We ran hybrid DFT (HSE06) on Ag2HgSiSe3Te in Cm (-0.75% (010) biaxial strain) and found that its longest distance from Se to its first shell of neighbours is 2.781 Å and its strain normal to the (010) plane is 0.788 %.
We ran DFT (r2SCAN) on ZrCo6Ge4Si2 in P-6m2 (+2% biaxial strain in the (0001) plane) and found that its strain normal to the (0001) plane is -1.022 %.
We ran AM05 on TiMnFe4 in F-43m (+3.38% shear deformation between [001] and [110]) and found that its density of states within about 0.2 eV of the Fermi level is 0.864 states/eV per atom, its spin polarisation near the Fermi level is 17.41 % and its largest spin moment on one atom is 3.174 μB.
We ran PET-OMat-S (machine-learned potential) on MnFeHfGa2 in I-4m2 and found that its volume is 15.4 Å³ per atom.
We ran DD-PBE0 on sodium hexafluoroaluminate in I4/mmm (5 GPa) and found that its calculated band gap is 12.01 eV.
When Cs2Cu2HfSe4 in C2 is calculated with WC (remark: doubtful: it includes the strain energy of another functional's geometry), the formation energy is -0.90 eV per atom.
We ran DFT (PBEsol) on HfFe2O in Cmmm (parallel spins) and found that its lattice constant a is 4.260 Å, its lattice constant b is 7.655 Å, its lattice constant c is 3.072 Å, its density is 10.15 g/cm³ and its mean distance to the nearest neighbour is 2.092 Å.
When BaAgGa3 in I4mm (+2.25% shear deformation between [001] and [100]) is calculated with DFT (PBEsol), the density of states within about 0.2 eV of the Fermi level is 0.417 states/eV per atom, the energy relative to the unstrained cell is 1.355 meV/atom and the shear stress is 0.841 GPa.
When inverse Heusler Mn2CoAl (+1.8% shear deformation between [110] and [001]) is calculated with DFT (r2SCAN), the largest spin moment on one atom is 3.537 μB.
We ran hybrid DFT (HSE06) on rutile tin dioxide (remark: doubtful: two programs disagree under PBEsol) and found that its calculated band gap is 2.90 eV. As measured, SnO2 (P42/mnm) has a band gap of 3.6 eV (n-type).
When Ge2SnSiO8 in Pmmm is calculated with DFT (r2SCAN), the mean electron effective mass is 0.28 electron masses.
When Sc2SbTe in Pmmn is calculated with DFT (PBEsol), the density of states within about 0.2 eV of the Fermi level is 0.496 states/eV per atom, the shear modulus (Hill average) is 40.82 GPa, the Young's modulus (Hill average) is 102.5 GPa, the Poisson's ratio (Hill average) is 0.256, the longitudinal speed of sound in a polycrystal is 4.694 km/s and the transverse speed of sound in a polycrystal is 2.688 km/s.
When L12 Pd3Sn in Pm-3m is calculated with DFT (LDA), the volume is 15.3 Å³ per atom. Experimentally, Pd3Sn (Pm-3m) has a volume of 15.71 Å³/atom (diffraction).
We ran hybrid DFT (HSE06) on Be3HgTe4 in P-43m and found that its formation energy is -0.38 eV per atom.
When Y3P2 in R-3m is calculated with WC, the density of states within about 0.2 eV of the Fermi level is 0.754 states/eV per atom.
When ScRhIn5 in P4/mmm is calculated with v2-sregTM, the density of states within about 0.2 eV of the Fermi level is 0.323 states/eV per atom.